DFT results

Formula; Symmetry; Theory; Bulk modulus K [GPa]; observed
Zn₂Mg₄S₃Te₃; Cm; DFT-PBEsol; 48; -
ZnCdMgO₃; P3m1; SevenNet-0 (machine-learned potential); 158; -
SiGeN₂O; P2₁; DFT-PBEsol; 95; -
AlScGa₂O₆; P1; MACE-MPA-0 (machine-learned potential); 142; -
SnTiSe₄O₁₂; P1̄; MACE-MPA-0 (machine-learned potential); 37; -
SnSi₂Ge₃; P3m1; PET-OMat-S (machine-learned potential); 59; -
Pb3CdS4; R-3m; DFT-PBE; 57; -
rock-salt ZnO; Fm-3m; DFT-PBE; 166; bulk modulus 191 GPa (powder, 300 K, X-ray P-V-T Birch-Murnaghan fit)
Al₂InN₂P; P3m1; PET-MAD-S 1.6 (machine-learned potential); 124; -
TaNbP2O10; P4mm; WC; 144; -
Cd4Te3S; P-43m; DFT-PBE; 39; -
Mn2SbBi; P-6m2; MACE-MPA-0 (machine-learned potential); 62; -
Sc₄As₃P; Pm3̄m; DFT-PBEsol; 96; -
PtPdRb₄C₄; C2/m; DFT-PBEsol; 38; -
AlGa₂In₂As₅; Imm2; DFT-PBEsol; 64; -
Cd3Zn3Se3TeS2; Cm; PET-OMat-S (machine-learned potential); 49; -
NiFe₂Ru; P4/mmm; DFT-PBE; 142; -
CoFe₂Mn; P2/m; MACE-MPA-0 (machine-learned potential); 157; -
GeSi₃C₃Sn; P3m1; DFT-PBE; 128; -
cubic BaSnO3; Pm-3m; DFT-PBEsol; 149; bulk modulus 145.87 GPa (cubic, ceramic, 298 K, about 95% dense, derived from measured E and G)
Pt3Ni4; C2/m; PET-OMat-S (machine-learned potential); 213; -
Sc3InN4; Pm-3m; DFT (r2SCAN); 206; -
Si₃C; Imm2; PET-OMat-S (machine-learned potential); 125; -
SnGeSeTe; R3m; DFT-PBEsol; 45; -